We ran DFT (PBEsol) on TiAl3-type VPt3 and found that its a is 3.840 Å and its length of lattice vector c is 7.816 Å. Experiment gives it a = 3.839 Å (X-ray powder diffraction).
We ran revPBE on hexagonal ZrIrSn in P-62c and found that its formation energy from the elements is -0.72 eV per atom.
We ran HSEsol on cristobalite-type BPO4 (remark: of the electrons alone, at long wavelengths) and found that its refractive index n is 1.57 and its linear birefringence is 0.00471. When it is measured, the refractive index is 1.597 (high-cristobalite type, at 589 nm, mean index) and the size of the birefringence is 0.0056 (at 589 nm).
When tetragonal Pb4Ga4GeS12 in P-42_1c is calculated with DFT (PBE), the formation energy from the elements is -0.59 eV per atom.
We ran PBE0, Reuss's bound, as under hydrostatic pressure on 2H-SnS2 in P-3m1 and found that its compression modulus is 3 GPa. In the lab, it shows a bulk modulus of 29 GPa (berndtite, single crystal, isothermal, linear P-V fit to 5 GPa, static compression).
We ran HSE06+D3 on HoVO4 in I41/amd and found that its formation energy from the elements is -3.15 eV per atom.
When monoclinic K2EuSiSe5 in P2_1/c is calculated with rev-vdW-DF2, the formation energy from the elements is -1.12 eV per atom.
When spinel Er2CdS4 is calculated with DFT (PBE) (remark: 4f levels left out), the computed energy gap is 1.14 eV. Experiment gives it a band gap of 1.8 eV (spinel).